Calculated properties

With DFT-LDA, we obtain for yttrium orthoniobate (P-4m2) (remark: doubtful) a CBM effective mass of 0.57 m0. Calculations on CsNa$_{3}$S$_{2}$ (C2/m) (on the lattice of CsAg3S2) with HSE yield a calculated energy band gap of 3.1 eV. Calculations on BAl3N4 (P3m1) with r²SCAN (remark: doubtful: it includes the strain energy of another functional's geometry) yield a formation energy of -1.4 eV/atom. With GGA-PBE, we obtain for germanium carbide (R-3m) (remark: without LO-TO splitting) a highest phonon wavenumber at q = 0 (without LO–TO splitting) of 921 1/cm. Calculations on L10 titanium monoaluminide with r²SCAN yield a mean density of states in a window of roughly ±0.2 eV centred on E$_{F}$ of 0.800 states/eV per atom, a mean Fermi speed of 4.082 10⁵ m/s, an orientationally averaged unscreened plasma frequency of 4.974 eV, a Drude plasma frequency for light polarized in the basal plane of 5.170 eV, an ω$_{p}$ ∥ c of 4.559 eV and a directionally averaged resistivity–mean free path product of 9.184 10⁻¹⁶ Ω m². Calculations on MnPS3 (C2/m) with GGA-PBE yield a calculated min. direct gap of 1.162 eV. Measurements on MnPS3 (C2/m) find an optical gap of 2.94 eV (with localised transitions between d levels at lower energies, at 5 K). Calculations on tetrataenite (NiFe) (-1% biaxial strain in the (001) plane) with GGA-PBEsol yield a lowest ω$_{opt}$(Γ) (< 0 if imaginary) of 211.7 1/cm. With GGA-PBEsol, we obtain for MgZnSSe (P3m1) (-1.2% biaxial strain in the (0001) plane) a strain component in the direction normal to (0001) of 0.996 %.